Calculated properties

With r2SCAN, we obtain for the Pd-Li-Cd compound Pd₂LiCd₅ (No. 65) (remark: without LO-TO splitting) a highest zone-center phonon frequency of 335 cm-1.

With PBEsol, we obtain for Ca2PtIn (P4/mmm) a bulk modulus of 52 GPa.

With PBEsol, we obtain for pyrochlore V₂Lu₂O₇ (No. 227) (under an applied pressure of 6 GPa) a net magnetic moment of 0.2 μB/atom. In experiments on V2Lu2O7 (Fd-3m), the net moment is 0.176 μB/atom (at 5 K, by magnetisation measurements, on a polycrystal).

Calculations on LiSi₂P₃ (No. 44) with rev-vdW-DF2 yield a hole mass (harmonic mean over directions) of 0.618 m_e, a shear modulus (Hill average) of 37.04 GPa, a Young's modulus (Hill average) of 93.57 GPa, a Poisson's ratio (Hill average) of 0.263 and a longitudinal speed of sound in a polycrystal of 7.153 km/s.